{"compound": "RePt2(10-10) surface", "space_group": "#194", "method": "r2SCAN", "surface energy σ [J m⁻²]": 2.20}
{"compound": "Mg2AgIn", "space_group": "P4/mmm", "method": "r2SCAN", "calculated density [g/cm³]": 5.54, "formation energy ΔE_cp relative to the most competing phases [meV atom⁻¹]": 16, "cohesive energy (E_coh) [eV per atom]": 2.33, "electronic density of states at the Fermi level N(E_F) [per eV per atom]": 0.31}
{"compound": "K3Ca12Bi4Se3I3Br6", "space_group": "Pm-3n", "system": "(100) surface", "method": "r2SCAN", "surface energy σ [J m⁻²]": 0.30}
{"compound": "CoPt(010) surface", "space_group": "#63", "method": "r2SCAN", "workfunction [eV]": 5.03}
{"compound": "defect chalcopyrite CdGa2S4", "space_group": "I-4", "system": "(100) surface", "method": "r²SCAN+rVV10", "surface energy σ [J m⁻²]": 0.73}
{"compound": "Sc3RhS6", "space_group": "#43", "method": "r²SCAN+rVV10", "ΔE_f [eV per atom]": -1.76}
{"compound": "silver subfluoride (Ag2F)", "method": "r2SCAN", "volume per atom [A^3/atom]": 14.8, "observed": "volume = 14.56 Å³/atom (diffraction)"}
{"compound": "ordered Zr2W1.5Mo1.5Si", "space_group": "#187", "method": "r2SCAN", "calculated density [g/cm³]": 9.94, "formation energy ΔE_cp relative to the most competing phases [meV atom⁻¹]": 116, "cohesive energy (E_coh) [eV per atom]": 6.41, "electronic density of states at the Fermi level N(E_F) [per eV per atom]": 0.70}
{"compound": "CuSc5S8", "space_group": "#216", "method": "DD-r²SCANH with spin-orbit coupling", "offset of the lowest direct gap above the band gap computed with DD-r²SCANH [eV]": 0.00}
{"compound": "Ta9Si2B9", "space_group": "Cmmm", "method": "r2SCAN", "ΔE_f [eV per atom]": -0.73}
{"compound": "CdIr2Se4", "space_group": "#227", "method": "r²SCAN+rVV10", "shear modulus G [GPa]": 36, "Young's modulus (Y) [GPa]": 97}
{"compound": "La8GaTa6TcO32", "space_group": "#1", "method": "r²SCANh", "calculated direct gap E_g^dir [eV]": 2.17, "calculated band gap including spin-orbit coupling [eV]": 2.16, "calculated density [g/cm³]": 7.37, "formation energy ΔE_cp relative to the most competing phases [meV atom⁻¹]": 28}